Within HSE06, tetragonal AgZn2GaSe4 [I-42m, tetragonal] is found to have a theoretical band gap of 1.8 eV.

The (0001) surface of Ti3Au2B4 [P-3m1] was studied in r2SCAN (remark: on (0001), next to Au), where its barrier to splitting gaseous H2O in r2SCAN equals 1.50 eV, its barrier to splitting adsorbed H2O in r2SCAN equals 1.76 eV and its transition-state energy for splitting H2O in r2SCAN equals 1.50 eV.

rhombohedral KZr4O2N3 [R-3m, rhombohedral] was studied in r2SCAN, where its bulk modulus equals 177 GPa.

YBi2SbO6 [P2/c] was studied in r2SCAN+U, where its volume equals 17 Å³/atom.

Within r2SCAN, cubic Mn2Ti7N9 [Fm-3m, cubic] (remark: the magnetic order is undecided) is found to have a net magnetic moment of 0.0 μB/atom.

monoclinic La4Y2O9 [C2/m, monoclinic] (spin polarisation off) was studied in r2SCAN, where its volume equals 15 Å³/atom.

Within HSE06, Li2SrCaCuPN4 [P21] is found to have a formation energy of -0.7 eV/atom.

Within an optimally tuned hybrid (PBE-based), trigonal CaBe2P2 [P-3m1, trigonal] is found to have a theoretical excess of the least direct gap over the band gap, by the optimally tuned hybrid of 0.79 eV, a tuned share of exact exchange at short range of 25.1 % and a spread of the Wannier function that it's tuned on of 2.96 Å².

Within r2SCAN+rVV10, Mg3AsP [P3m1] is found to have a theoretical band gap of 1.5 eV.

The (100) surface of HgAl2SiAs4 [I-4] was studied in r2SCAN+rVV10, where its surface energy equals 0.8 J/m2.

Within r2SCAN, triclinic Y8O10(O2)F2 [P-1, triclinic] is found to have a bulk modulus of 141 GPa.

Within r2SCAN, trigonal Ti4Co7Ge [P-3m1, trigonal] is found to have a density of 7.39 g/cm³, an energy above competing phases of 81 meV/atom, a cohesive energy of 4.93 eV/atom and a states at Fermi level of 0.77 per eV per atom.

Within r2SCAN+rVV10, the (041) face of monoclinic Cs2AgH2I2F3 [C2, monoclinic] is found to have a surface energy of 0.2 J/m2.

orthorhombic Sr2PN3 [Cmce, orthorhombic] was studied in r2SCAN+rVV10, where its theoretical band gap equals 2.6 eV.

Within r2SCAN+rVV10, rhombohedral Cs2RaO2 [R-3m, rhombohedral] is found to have a volume of 29 Å³/atom.

Within r2SCAN, a neutral O vacancy defect (Va_{O}) in orthorhombic Ca2VO4Cl [Pbcm, orthorhombic] is found to have a change of the net moment by a vacancy of 0.00 μB.

Within r2SCAN+rVV10, Ba4CaSiOTe2 [I4/mcm] is found to have a formation energy of -1.6 eV/atom.

Within r2SCAN, tetragonal La5CoS4 [I4/m, tetragonal] is found to have a bulk modulus of 68 GPa.

tetragonal YVRu2 [P4/mmm, tetragonal] was studied in r2SCAN, where its theoretical band gap equals 0.0 eV.

Within HSE06, monoclinic Ba2Ca3O(O2)4 [C2, monoclinic] is found to have a theoretical band gap of 5.4 eV.

Within r2SCAN, CuPd7S8 [P2/m] (remark: −0.03 eV and −0.36 eV on other faces) is found to have an adsorption energy of S by r2SCAN of -0.44 eV.

Within the study of doping limits (r2SCAN+rVV10, against HSE06's band edges), In4SbAsP2 [I-4] is found to have a p-type doping limit above the valence-band top of -0.48 eV and a n-type doping limit below the conduction-band bottom of -0.94 eV.

Within r2SCAN, CaIrSi [Pnma] is found to have a bulk modulus of 125 GPa.

half-Heusler TiRuSb was studied in r2SCAN, where its net magnetic moment equals 0.3 μB/atom.

hexagonal copper metasilicate (CuSiO3) [P-62m, hexagonal] was studied in r2SCAN+U+rVV10 (remark: the magnetic order is undecided), where its largest atomic moment equals 0.74 μB, its magnetisation equals 0.06 T and its lead of parallel spins over the best other order equals -1 meV per magnetic atom.

Co16MoO4(TeO6)4(TeO3)3 [P1] was studied in r2SCAN+U+rVV10, where its magnetisation equals 0.38 T and its lead of parallel spins over the best other order equals -12 meV per magnetic atom.

Within revTPSS, hexagonal Pt4PbSb3 [P63/mmc, hexagonal] is found to have a volume of 21 Å³/atom.

Ac2O3 [P-3m1] was studied in HSE06, where its theoretical least direct gap equals 5.24 eV, its theoretical band gap with spin-orbit coupling equals 4.81 eV and its density equals 9.16 g/cm³. When Ac2O3 (P-3m1) is measured, the density is 9.19 g/cm³ (hexagonal La2O3 type, X-ray diffraction).

Within r2SCAN, triclinic NaY11Zr3TcO24 [P1, triclinic] (species: O2) is found to have an energy given off on taking up O2 of 4.40 eV per molecule and a mass that the first step takes up as O2 of 1.8 %.

GeO2 [R-3m] (no spin) was studied in r2SCAN+rVV10, where its volume equals 11 Å³/atom. As measured, GeO2 (P42/mnm) has a volume of 9.23 Å³/atom (diffraction).

orthorhombic Pd6Si [Cmcm, orthorhombic] was studied in r2SCAN, where its density equals 10.71 g/cm³, its energy above competing phases equals 44 meV/atom, its cohesive energy equals 4.49 eV/atom and its states at Fermi level equals 0.45 per eV per atom.

The (001) face of tetragonal Li2PrAlO4 [I-42m, tetragonal] (same orientation, cut at a different position) was studied in LDA (remark: may be polar), where its surface energy equals 2.3 J/m2.